First-principles data

orthorhombic Ac$_2$Te$_3$S$_2$ (space group Cmcm), wavelength: 633, thickness: 10 by r2SCAN, from the optical spectrum → plasma energy of the free electrons 5.93 eV
Cs2GeCl2F2 (space group Fmm2) by r2SCAN+rVV10 → largest acousto-optic figure of merit for longitudinal sound 33.40 10⁻¹⁵ s³/kg, largest Brillouin figure n⁷p²/ρv 338.7 10⁻⁹ m² s/kg, change of the mean refractive index with pressure 31.57 10⁻³ per GPa, largest stress-optic coefficient 15.1 per TPa
monoclinic BiRbO$_2$ (space group C2/c) by r2SCAN meta-GGA → shear modulus 16 GPa, Young's modulus 39 GPa
cubic Ba$_2$C$_3$ (space group I$\bar{4}$3d) by r2SCAN meta-GGA → density 4.73 g/cm³, energy above competing phases 46 meV/atom, cohesive energy 5.47 eV/atom, states at Fermi level 0.40 per eV per atom
ZrTaNb4Sn2 (space group P-4m2) by r2SCAN meta-GGA → density 9.52 g/cm³, cohesive energy 5.92 eV/atom, states at Fermi level 1.496 per eV per atom
triclinic Ga$_2$YLuBa$_4$O$_{10}$ (space group P$\bar{1}$) by r2SCAN meta-GGA → energy of formation -3.03 eV per atom
orthorhombic Ir$_2$Mo (space group Pmmn) by r2SCAN meta-GGA → shear modulus 189 GPa, Young's modulus 479 GPa
Cs3AlBi2 (space group P21/c) by Slack's formula on r2SCAN+rVV10's elastic constants → lattice thermal conductivity at 300 K by Slack's formula 0.2 W/(m K)
rhombohedral Mn$_2$Ba$_3$O$_8$ (space group R$\bar{3}$m) by r2SCAN+U → volume 15.6 Å³ per atom [measured: volume 15.53 Å³/atom (295 K, diffraction)]
tetragonal WTaHfB$_2$ (space group P4$_2$/mnm) by r2SCAN, harmonic → top of the phonon spectrum by r2SCAN 628 cm⁻¹, lowest phonon among the waves that double the cell (negative if imaginary) by r2SCAN 88 cm⁻¹, ratio of the lowest phonon gap's upper edge to its lower by r2SCAN (1 if there is no gap) 2.18
AlMn$_2$B$_2$ MAB phase by DFT (PBEsol) → net moment 0.00 μB per atom
tetragonal Bi$_3$BaO$_4$SeCl (space group P4/nmm) by r2SCAN meta-GGA → net moment 0.00 μB per atom
orthorhombic PtSiS (space group Pmn2$_1$) by r2SCAN+rVV10 → density 8.48 g/cm³, cohesive energy 5.46 eV/atom
orthorhombic Mo$_4$Ta$_5$B$_2$ (space group Cmmm), (131) surface plane by r2SCAN meta-GGA → work function 4.37 eV
cubic VK$_3$O$_4$ (space group P2$_1$3), (221) surface plane by r2SCAN+rVV10 (remark: perhaps lowered by a distortion) → surface energy 0.48 J/m²
tetragonal Hg$_2$GeTe$_4$ (space group I$\bar{4}$), (102) surface plane by r2SCAN+rVV10 → surface energy 0.43 J/m²
tetragonal AlCuSi$_2$As$_4$ (space group P$\bar{4}$2c) by HSE06 hybrid DFT → lattice thermal conductivity along a at 300 K by the Boltzmann equation in HSE06 28.02 W/(m K), lattice thermal conductivity along b at 300 K by the Boltzmann equation in HSE06 28.02 W/(m K), lattice thermal conductivity along c at 300 K by the Boltzmann equation in HSE06 25.08 W/(m K), free path beyond which half of the heat is carried at 300 K by the Boltzmann equation in HSE06 352.9 nm, mean lattice thermal conductivity with one isotope of each element at 300 K by the Boltzmann equation in HSE06 27.44 W/(m K), share of the heat-carrying phonons' scattering that is by four-phonon collisions at 300 K by the Boltzmann equation in HSE06 11.8 %
BeAl4S7 (space group C2/m) by r2SCAN meta-GGA → volume 17.7 Å³ per atom
monoclinic V$_2$TiCr$_2$O$_{10}$ (space group Pc) by r2SCAN+U → largest atomic moment 2.31 μB, magnetisation 0.00 T, lead of parallel spins over the best other order -17 meV per magnetic atom
ThHg2 (space group P63/mmc) by r2SCAN meta-GGA → logarithmic mean energy of the phonons that couple in r2SCAN 7.5 meV, product of λ and the phonons' mean square energy 19 meV²
orthorhombic Be$_2$CdTe$_3$ (space group Cmc2$_1$), (100) surface plane by r2SCAN+rVV10 → surface energy 0.44 J/m²
monoclinic GeSb$_3$O$_6$ (space group P2$_1$) by r2SCAN+rVV10 → energy of formation -1.44 eV per atom
trigonal BiPb$_5$Te$_6$ (space group P$\bar{3}$m1) by vdW-DF-cx → density 8.28 g/cm³, energy above competing phases 42 meV/atom, states at Fermi level 0.37 per eV per atom
cubic RaTlO$_3$ (space group Pm$\bar{3}$m) by r2SCAN meta-GGA → shear modulus 56 GPa, Young's modulus 142 GPa
TaWGe (space group Ima2) by r2SCAN meta-GGA → shear modulus 89 GPa, Young's modulus 237 GPa
Hf2Nb3Cu2 (space group P4/nmm) by r2SCAN meta-GGA → energy of formation -0.08 eV per atom
orthorhombic ZnHgCuAgBr$_6$ (space group P222$_1$) by DD-r2SCANH with spin-orbit coupling → excess of the least direct gap over the band gap by DD-r2SCANH 0.00 eV
rhombohedral OsCrPb$_2$O$_6$ (space group R$\bar{3}$) by r2SCAN+U → volume 12.2 Å³ per atom
cubic V$_2$HfO$_7$ (space group Pa$\bar{3}$) by r2SCAN+U+rVV10 → static permittivity 14.2
trigonal InGeTe$_3$ (space group P$\bar{3}$1m) by strained cells' levels (r2SCAN, without spin-orbit coupling) → holes' deformation potential 2.1 eV
3C-SiC, carriers: holes, per-atom: 0.05 by r2SCAN meta-GGA → superconducting temperature with 0.05 holes per atom in r2SCAN 0.2 K, superconducting temperature by anisotropic theory with 0.05 holes per atom in r2SCAN 0.2 K, electron-phonon coupling λ with 0.05 holes per atom in r2SCAN 0.29, logarithmic mean energy of the phonons that couple with 0.05 holes per atom in r2SCAN 61.7 meV [measured: SiC (3C, F-43m): superconducting temperature 1.4 K (heavily boron-doped bulk, effective B concentration above 1e21 cm-3, approximate)]
Ni2MnS3 (space group P-3m1) by r2SCAN meta-GGA → energy of formation -0.65 eV per atom